Calculated properties

In experiments on V2C (Pbcn), a = 4.567, b = 5.744, c = 5.026 Å (diffraction, on the paper's own axes). Within revTPSS, zeta-Fe2N-type vanadium hemicarbide is found to have a lattice parameter a of 4.518 Å, a length of lattice vector b of 5.708 Å and a unit-cell parameter c of 4.992 Å.

In experiments on CoCO3 (R-3c), a = 4.68 Å (cobaltocalcite). cobaltous carbonate [R$\bar{3}$c, #167] was studied in DFT-PBEsol, where its lattice parameter a equals 4.614 Å and its unit-cell parameter c equals 14.618 Å.

When ScIr2 (Fd-3m) is measured, a = 7.348 Å (C15). C15 ScIr2 [Fd-3m] was studied in r2SCAN0, where its lattice parameter a equals 7.317 Å.

In the lab, Sn3N4 (Fd-3m) shows a = 9.037 Å (powder, neutron diffraction). Within vdW-DF3-opt2, γ-tritin tetranitride is found to have a lattice parameter a of 9.085 Å.

As measured, HfPd3 (P63/mmc) has a = 5.595, c = 9.192 Å (diffraction). Within DFT-PBE, D024 HfPd$_3$ [P6$_3$/mmc, #194] is found to have a lattice parameter a of 5.668 Å and a unit-cell parameter c of 9.303 Å.

In the lab, Mn3Ir (Pm-3m) shows a = 3.794 Å (γ', ordered Cu3Au type). L12 Mn3Ir [Pm-3m] was studied in DFT-PBE, where its lattice parameter a equals 3.687 Å.

When KClO3 (P21/m) is measured, a = 4.657, b = 5.591, c = 7.099 Å (single crystal, single-crystal X-ray diffraction, on the paper's own axes). monoclinic potassium chlorate(V) was studied in rVV10, where its lattice parameter a equals 4.616 Å, its length of lattice vector b equals 5.575 Å, its unit-cell parameter c equals 6.874 Å and its crystallographic angle β equals 107.96 °.

In experiments on BeI2 (I41/acd), a = 12.19, c = 21.325 Å (diffraction). Within r2SCAN+D3, BeI2 [I41/acd] is found to have a lattice parameter a of 12.249 Å and a unit-cell parameter c of 21.326 Å.

In experiments on AgBr (Fm-3m), a = 5.767 Å (rock salt). Within vdW-DF-cx, rock-salt AgBr [Fm-3m] is found to have a lattice parameter a of 5.708 Å.

In experiments on HfGeO4 (I41/a), a = 4.849 Å (scheelite, X-ray diffraction). Within BEEF-vdW, scheelite-type hafnium germanate is found to have a lattice parameter a of 4.905 Å and a unit-cell parameter c of 10.667 Å.

In experiments on CdGa2S4 (I-4), a = 5.577, c = 10.08 Å (defect chalcopyrite, 298 K). defect chalcopyrite CdGa2S4 [I-4] was studied in RPBE, where its lattice parameter a equals 5.749 Å and its unit-cell parameter c equals 10.514 Å.

Measurements on GdRh (Pm-3m) find a = 3.443 Å (CsCl type). Within DFT-r2SCAN, GdRh [Pm-3m] is found to have a lattice parameter a of 3.447 Å.